First-principles data

Within r²SCAN, MgZnS2 (space group P3m1) (+2% axial strain in the [1-100] direction) is found to have an average volume per atom of 21 Å³ per atom.

In the lab, unstrained MgV2O4 (Fd-3m) shows a volume of 10.66 Å³/atom (diffraction). Within GGA-PBEsol, spinel MgV2O4 (-1.6% axial strain in the [001] direction) (remark: not the ground state) is found to have an average volume per atom of 10 Å³ per atom.

Sc3NbO (space group Pm-3m) was studied in DFT-LDA, where its average volume per atom equals 16 Å³ per atom.

Within optB88-vdW, zirconium(IV) selenide (ZrSe2) (space group R-3m) is found to have an average volume per atom of 27 Å³ per atom.

Within HSE, CuZn3Te4 (space group P-43m) is found to have an average volume per atom of 28 Å³ per atom.

Within PET-OMAD-S (machine-learned potential), Ag2HgSiSTe3 (space group Cm) is found to have an average volume per atom of 28 Å³ per atom.

CaAu2Si (space group R-3m) was studied in HSE12s, where its average volume per atom equals 21 Å³ per atom.

Within mBEEF, Pb3S2Br2 (space group C2/m) is found to have an average volume per atom of 34 Å³ per atom.

Within r2SCAN+SOC, In2AlNSb2 (space group I-4m2) is found to have an average volume per atom of 26 Å³ per atom.

Within GGA-PBEsol, CsLiZnS2 (space group I-4m2) is found to have an average volume per atom of 22 Å³ per atom.

Within r²SCAN, ZrPd2Au (space group Fmmm) is found to have an average volume per atom of 17 Å³ per atom.

Within GGA-PBEsol, CsSrScI6 (space group P312) is found to have an average volume per atom of 50 Å³ per atom.